Crystal & Symmetry & Case & Method & Remark & net magnetic moment μ [Bohr magnetons per atom] & experimental value \\
\hline
CoPt$_7$ & Fm-3m, #225 & biaxially strained by -2% in the (001) plane & PBEsol & doubtful & 0.5 & - \\
As$_2$CuU & P4/nmm, #129 & - & r2SCAN & - & 0.6 & net moment = 0.318 μB/atom (by magnetic measurements, on a single crystal) \\
Cl$_6$Cu$_2$Mo & R-3, #148 & (0001) biaxial strain, ε$_∥$ = +1.5%, ε$_⊥$ = 0 & LDA & - & 0.2 & - \\
Co$_2$FeGa$_2$HfIr$_2$ & P-4m2, #115 & - & PBEsol & - & 0.5 & - \\
F$_6$In$_2$MoNa & Fm-3m, #225 & - & PBEsol+SOC & - & 0.3 & - \\
Cu$_3$MnZn$_4$ & P4/mmm, #123 & biaxially strained by -0.75% in the (100) plane & r2SCAN & - & 0.5 & - \\
CrPPt$_5$ & P4/mmm, #123 & uud spin arrangement & r2SCAN & - & 0.2 & - \\
BeMnO2 & I-42d & on the lattice of BeMgO2 & DD-r²SCANH & - & 1.2 & - \\
F$_6$MgV & C2/m, #12 & biaxially strained by -2% in the (100) plane & HISS & - & 0.1 & - \\
CoRu$_2$Sb & Fm-3m, #225 & (111) biaxial strain, ε$_∥$ = +3%, ε$_⊥$ = 0 & HSE06 & - & 0.6 & - \\
MnAl2GeO6 & R3 & on the lattice of MnAl2SnO6 & HISS & - & 0.5 & - \\
Sr2CuMn3P4 & P-4m2 & - & r2SCAN & - & 1.3 & - \\
GaGd$_4$Hg$_2$Pt & Pmmm, #47 & - & HISS & - & 3.6 & - \\
ErPdSb & F-43m, #216 & - & PBEsol+SOC & - & 0.8 & - \\
Hf$_3$Se$_8$V & R-3m, #166 & - & LDA & doubtful & 0.1 & - \\
CdMnSi & P4/nmm & - & LDA & not the ground state & 0.6 & - \\